Calculations on ZnCaSrAs2 [Cmc21] (+1.6% biaxial strain parallel to (100)) with DD-r2SCANH yield a calculated VBM–CBM gap of 1.54 eV. Calculations on RhTa5 [P4/mmm] (-2% biaxial strain parallel to (001)) with r2SCAN yield a DOS within ~0.2 eV of E_F of 0.742 states/eV per atom and an avg. in-plane stress (+ = tension) of -6.069 GPa. With bond-order (force field), we obtain for cadmium selenide (CdSe) [P42/mnm] (applied [110]–[001] shear of +1.2%) (remark: without LO-TO splitting) a highest phonon wavenumber at q = 0 (without LO–TO splitting) of 242 cm-1. Calculations on Sc2Se3 [Pnma] (+1.5% biaxial strain in the (001) plane) with PBE0+SOC yield a mean atomic volume of 21.4 A^3/atom. With PET-OMat-S (machine-learned potential), we obtain for Co3GeAl2 [P4/mmm] a lowest Γ-point phonon frequency excluding acoustic modes (imaginary reported as negative) of 118.7 cm-1. With HSE06, we obtain for monoclinic gallium sesquisulfide (under uniaxial strain of -1% in the [010] direction) a longest center-to-vertex distance in the Ga coordination polyhedron of 2.335 angstrom and a mean transverse normal strain of 0.218 %. With r2SCAN+rVV10, we obtain for BeMgCd4S2Se4 [Cm] a formation enthalpy of -0.89 eV atom⁻¹. Calculations on tin(IV) selenide (SnSe2) [R-3m] with r2SCAN+D3(BJ) yield a mean atomic volume of 26.7 A^3/atom. Experiment gives SnSe2 (P-3m1) a volume of 25.73 Å³/atom (diffraction). With HSE06, we obtain for hexagonal-diamond germanium [P63/mmc] (initial structure: lonsdaleite) (remark: doubtful: it includes the strain energy of another functional's geometry) a ΔE vs. the cubic diamond phase of 15.56 meV atom⁻¹. With r2SCAN, we obtain for wolframite-type scandium tantalate [P2/c] ([010] axis strained by -3%, remaining dimensions unchanged) a static k value of 21.8. With PBEsol, we obtain for BiAg2NaBr3Cl3 [P1] a mean atomic volume of 27.5 A^3/atom. With HISS+SOC, we obtain for GaCuAu4As [P4/mmm] (remark: doubtful: it relaxed to a cell whose proportions differ from the given one's by over 8%) a mean atomic volume of 17.4 A^3/atom.